When Ge4SSeTe2 (Pm) (-2.4% biaxial strain in the (001) plane) is calculated with r2SCAN+rVV10, the lattice constant a is 4.528 Å, the lattice constant b is 3.833 Å, the lattice constant c is 11.30 Å, the density is 5.562 g/cm³, the mean distance to the nearest neighbour is 2.582 Å and the shortest distance from Te to its first shell of neighbours is 2.703 Å.

We ran GGA-PBE on tetragonal AgCuIn4 (I422) and found that its lattice constant a is 6.855 Å, its lattice constant c is 5.565 Å, its density is 8.009 g/cm³ and its mean distance to the nearest neighbour is 2.883 Å.

We ran r²SCAN on orthorhombic vanadium(V) oxide (Pmmn) ((001) in-plane biaxial strain of -3.6%) and found that its lattice constant a is 3.421 Å, its lattice constant b is 11.17 Å, its lattice constant c is 4.603 Å, its density is 3.434 g/cm³, its mean distance to the nearest neighbour is 1.683 Å and its shortest distance from V to its first shell of neighbours is 1.587 Å. As measured, V2O5 (Pmmn) has a = 3.562 Å (12 K, X-ray powder diffraction, on the paper's own axes). As measured, unstrained V2O5 (Pmmn) has a density of 3.36 g/cm³ (293 K).

We ran GGA-PBEsol on hexagonal N2NbTa (P-6) and found that its lattice constant a is 5.185 Å, its lattice constant c is 5.780 Å, its density is 11.17 g/cm³, its mean distance to the nearest neighbour is 2.073 Å, its shortest distance from Nb to its first shell of neighbours is 2.154 Å and its longest distance from Nb to its first shell of neighbours is 2.160 Å.

We ran GGA-PBE on rhombohedral CHf4N4Ti (R3m) (under uniaxial strain of +0.75% in the [11-20] direction) and found that its lattice constant a is 3.194 Å, its lattice constant c is 38.84 Å, its density is 11.99 g/cm³, its mean distance to the nearest neighbour is 2.233 Å, its shortest distance from C to its first shell of neighbours is 2.186 Å and its longest distance from C to its first shell of neighbours is 2.252 Å.

We ran r²SCAN on rhombohedral O8SiWZr2 (R3m) (under uniaxial strain of +0.75% in the [0001] direction) and found that its lattice constant a is 5.923 Å, its lattice constant c is 30.84 Å, its density is 2.777 g/cm³, its mean distance to the nearest neighbour is 1.780 Å, its shortest distance from Zr to its first shell of neighbours is 1.965 Å and its longest distance from Zr to its first shell of neighbours is 1.987 Å.

We ran GGA-PBE on rhombohedral Sb (R-3m) and found that its lattice constant a is 4.379 Å, its lattice constant c is 11.48 Å, its density is 6.364 g/cm³ and its mean distance to the nearest neighbour is 2.954 Å. In experiments on it, a = 4.3, c = 11.24 Å (A7, hexagonal axes) and the density is 6.69 g/cm³ (hexagonal, 293 K).

When orthorhombic Co3Eu2GaNd (Cmcm) is calculated with PBE+U, the lattice constant a is 4.245 Å, the lattice constant b is 11.08 Å and the lattice constant c is 12.94 Å.

We ran GGA-PBE on ZrTa4C5 (R-3m) (at 15 GPa) and found that its lattice constant a is 3.147 Å, its lattice constant c is 38.60 Å, its density is 13.17 g/cm³, its mean distance to the nearest neighbour is 2.216 Å, its shortest distance from Ta to its first shell of neighbours is 2.206 Å and its longest distance from Ta to its first shell of neighbours is 2.220 Å.

When rhombohedral CdPbSeTe (R3m) (under uniaxial strain of -0.8% in the [0001] direction) is calculated with r²SCAN, the lattice constant a is 4.339 Å, the lattice constant c is 21.04 Å, the density is 7.643 g/cm³, the mean distance to the nearest neighbour is 2.984 Å, the shortest distance from Se to its first shell of neighbours is 2.898 Å and the longest distance from Se to its first shell of neighbours is 3.098 Å.

We ran GGA-PBE on PtNi3Ge2Si2 (Pm) and found that its lattice constant a is 5.426 Å, its lattice constant b is 3.470 Å, its lattice constant c is 5.861 Å, its density is 8.616 g/cm³, its mean distance to the nearest neighbour is 2.353 Å and its β of the conventional cell is 90.40 °.

We ran GGA-PBE on SiGe11 (P3m1) (+1.5% uniaxial strain along [11-20]) and found that its lattice constant a is 4.044 Å, its lattice constant c is 19.97 Å, its density is 4.811 g/cm³, its mean distance to the nearest neighbour is 2.475 Å, its shortest distance from Si to its first shell of neighbours is 2.444 Å and its longest distance from Si to its first shell of neighbours is 2.477 Å.

When edgarbaileyite (Hg6O7Si2) is calculated with GGA-PBEsol, the lattice constant a is 11.79 Å, the lattice constant b is 7.615 Å, the lattice constant c is 6.043 Å, the density is 9.012 g/cm³, the mean distance to the nearest neighbour is 1.838 Å and the β of the conventional cell is 111.3 °. Measurements on it find a = 11.725, b = 7.698, c = 5.967 Å (Guinier X-ray powder diffraction, on the paper's own axes) and a density of 9.13 g/cm³ (edgarbaileyite, X-ray density).

We ran GGA-PBE on rhombohedral Co2NiRuSi8 (R3m) (under uniaxial strain of -1% in the [0001] direction) and found that its lattice constant a is 3.820 Å, its lattice constant c is 38.28 Å, its density is 5.173 g/cm³, its mean distance to the nearest neighbour is 2.312 Å, its shortest distance from Co to its first shell of neighbours is 2.251 Å and its longest distance from Co to its first shell of neighbours is 2.347 Å.

We ran PBE+D3(BJ) on Mo2S3Se (P3m1) (-1.5% uniaxial strain along [1-100]) and found that its lattice constant a is 3.147 Å, its lattice constant c is 12.27 Å, its density is 5.738 g/cm³, its mean distance to the nearest neighbour is 2.410 Å, its shortest distance from S to its first shell of neighbours is 2.386 Å and its longest distance from S to its first shell of neighbours is 2.407 Å.

We ran GGA-PBEsol on Sr2ZrRuO6 (C2/m) (+0.75% uniaxial strain along [100]) and found that its lattice constant a is 9.843 Å, its lattice constant b is 5.634 Å, its lattice constant c is 5.702 Å, its density is 5.999 g/cm³, its mean distance to the nearest neighbour is 2.097 Å and its shortest distance from Ru to its first shell of neighbours is 1.974 Å.

We ran GGA-PBEsol on WGeSi (Cm) (-1.6% uniaxial strain along [001]) and found that its lattice constant a is 8.642 Å, its lattice constant b is 3.270 Å, its lattice constant c is 12.43 Å, its density is 11.24 g/cm³, its mean distance to the nearest neighbour is 2.610 Å and its shortest distance from W to its first shell of neighbours is 2.571 Å.

When monoclinic CoGeNiSi (Pm) ((001) in-plane biaxial strain of +1%) is calculated with LDA, the lattice constant a is 5.246 Å, the lattice constant b is 3.236 Å, the lattice constant c is 11.42 Å, the density is 7.483 g/cm³, the mean distance to the nearest neighbour is 2.271 Å and the shortest distance from Ni to its first shell of neighbours is 2.241 Å.

We ran GGA-PBEsol on GeSi9 (I-4m2) and found that its lattice constant a is 3.859 Å, its lattice constant c is 27.27 Å, its density is 2.662 g/cm³ and its mean distance to the nearest neighbour is 2.359 Å.

We ran GGA-PBE on orthorhombic MgSSeZn (Pmm2) (under uniaxial strain of -1% in the [001] direction) and found that its lattice constant a is 4.036 Å, its lattice constant b is 4.072 Å, its lattice constant c is 5.672 Å, its density is 3.576 g/cm³, its mean distance to the nearest neighbour is 2.434 Å and its shortest distance from Mg to its first shell of neighbours is 2.463 Å.

We ran PBE+D3(BJ) on ReSSe (P-6m2) and found that its lattice constant a is 3.161 Å, its lattice constant c is 12.35 Å, its density is 9.239 g/cm³ and its mean distance to the nearest neighbour is 2.465 Å.

When hexagonal AsBa2Br2Cs (P-6m2) ((0001) in-plane biaxial strain of -1.5%) is calculated with GGA-PBE, the lattice constant a is 4.648 Å, the lattice constant c is 13.22 Å, the density is 4.313 g/cm³, the mean distance to the nearest neighbour is 3.419 Å, the shortest distance from As to its first shell of neighbours is 3.254 Å and the longest distance from As to its first shell of neighbours is 3.254 Å.

When monoclinic GeS6SiSn (Cc) ((001) in-plane biaxial strain of -2%) is calculated with r²SCAN, the lattice constant a is 12.63 Å, the lattice constant b is 12.64 Å, the lattice constant c is 5.950 Å, the density is 3.165 g/cm³, the mean distance to the nearest neighbour is 2.192 Å and the shortest distance from Sn to its first shell of neighbours is 2.395 Å.

When orthorhombic WS3 (tungsten trisulfide) (Imma) ((010) in-plane biaxial strain of +1%) is calculated with GGA-PBEsol, the lattice constant a is 6.778 Å, the lattice constant b is 8.106 Å, the lattice constant c is 5.556 Å, the density is 6.092 g/cm³, the mean distance to the nearest neighbour is 2.293 Å and the shortest distance from W to its first shell of neighbours is 2.331 Å.